DFT results

[r2SCAN] LuMgBC2 in Cm: magnetic moment = 0.00 μB per atom
[PBE] CaMn2B6 in Immm: magnetic moment = 0.00 μB per atom
[HSE06] NaSmO2 in Cccm (remark: 4f levels left out): theoretical band gap = 5.41 eV
[r²SCAN+U] fresnoite-type K2V3O8: theoretical band gap = 1.68 eV; vs measured: optical gap 0.5 eV (in the basal plane, ab-plane reflectance with Kramers-Kronig analysis)
[HSEsol] BaAgBr3 in Pnma: formation energy = -1.66 eV per atom
[PBE] Ba2Ag2BiSb in P-6m2: formation energy = -0.74 eV per atom
[r²SCAN+rVV10] lithium metavanadate (LiVO3) in Ama2: formation energy = -2.49 eV per atom
[PBE] Mg2Nb3B4O3 in P-3m1: shear modulus = 120 GPa, Young's modulus = 303 GPa
[r²SCAN+rVV10] LaBiO2Te in I4mm: theoretical band gap = 1.22 eV
[PBE] Ti15Ga2Sn3 in R3m: density = 5.79 g/cm³, energy above competing phases = 15 meV/atom, cohesive energy = 4.99 eV/atom, states at Fermi level = 1.05 per eV per atom
[r²SCAN+rVV10] Ca2AuSb in Cmcm: formation energy = -0.87 eV per atom
[r2SCAN] CsAu2As in Fd-3m: density = 5.90 g/cm³, cohesive energy = 2.95 eV/atom